DFT results

Compound	Symmetry	System	Functional	Average volume per atom [Å³ per atom]	experimental value
Co2GaAl	P4/mmm	-0.8% biaxial strain in the (100) plane	optB88-vdW	11.7	-
MgO	-	+2.4% biaxial strain parallel to (111)	RPBE	10.5	unstrained MgO (Fm-3m): volume = 9.33 Å³/atom (298 K, diffraction)
NiCu9	P-6m2	-	DFT-PBEsol	11.2	-
orthorhombic tridymite (SiO2)	C222_1	+0.75% biaxial strain parallel to (001)	non-SCC DFTB (tight binding)	14.1	unstrained SiO2 (C2221): volume = 15.08 Å³/atom (diffraction)
γ′-Ni3Al	Pm-3m	uniaxial [001] strain of +2.4%	DFT-PBEsol	11.0	-
rhombohedral KO3I	R3m	-	MACE-MPA-0 (machine-learned potential)	19.2	KO3I (P1): volume = 17.78 Å³/atom (diffraction)
CdHgBe3Se5	Imm2	uniaxial [100] strain of -2.4%	DFT-PBE	21.5	-
La3CoTiO8	Cmcm	-	PBE+U	14.7	-
AlB2-type LuB2	-	-	DFT-PBEsol	10.9	volume = 11.26 Å³/atom (diffraction)
Ag2In2Si	Cm	-	DFT-PBEsol	19.5	-
TiTaCSi	R3m	-	PET-OMAD-S (machine-learned potential)	13.2	-
KInP2S7	C2	-3% biaxial strain in the (010) plane	DFT-r2SCAN	24.5	unstrained KInP2S7 (C2): volume = 24.74 Å³/atom (diffraction)
ordered Ta0.5Nb0.5Ni3	P4/mmm	-	PET-OMat-S (machine-learned potential)	12.5	-
Cu2ScAlO4	P-3m1	-	revPBE	11.9	-
Hf5NbC6	C2/m	-	DFT-r2SCAN	12.2	-
Cs2AgYCl6	Fm-3m	-2% biaxial strain parallel to (001)	DFT-PBEsol	28.9	-
EuSnN2	P3m1	-1% biaxial strain in the (10-10) plane	DFT-PBE	18.2	-
ordered WSe0.5Te1.5	P3m1	-	optB88-vdW	25.6	-
Hf3Nb3C4	P3m1	-	DFT-r2SCAN	14.3	-
W4Hf3Si5	Cm	-	PET-OMAD-S (machine-learned potential)	16.3	-
ordered Ge0.1875Si0.8125	Cm	-	PET-OMAD-S (machine-learned potential)	20.5	-
α-AlF3	R-3c	at 4 gigapascals	DFT-PBE	10.5	AlF3 (R-3c) at ambient pressure: volume = 10.90 Å³/atom (diffraction)
KLaPt2Sb2	Pmm2	-1% biaxial strain parallel to (001)	DFT-PBE	26.8	-
Sb2STe2	Cm	at 3 gigapascals	SevenNet-0+D3(BJ) (machine-learned potential)	26.7	-
GeBi2Te4	I-4m2	-	DFT-PBE	34.0	GeBi2Te4 (R-3m): volume = 29.61 Å³/atom (diffraction)
CrOsHgZn	P4mm	at 8 GPa	SevenNet-l3i5 (machine-learned potential)	14.9	-
TaC	F-43m	-	DFT-r2SCAN	13.9	TaC (Fm-3m): volume = 11.04 Å³/atom (diffraction)
BaSr2Sn3O9	P4/mmm	+1.5% biaxial strain parallel to (001)	MACE-MPA-0 (machine-learned potential)	14.4	-
TbPrNi2Zn	C2/m	-	DFT-PBE	20.2	-
ordered MgS0.5Te0.5	P3m1	-	PET-MAD-S 1.6 (machine-learned potential)	27.8	-
HfSnCl8	P2	-	PET-MAD-S 1.6+D3(BJ) (machine-learned potential)	27.0	-
AlAs	-	at 3 gigapascals	GFN1-xTB (tight binding)	20.9	AlAs (F-43m) at ambient pressure: volume = 22.67 Å³/atom (diffraction)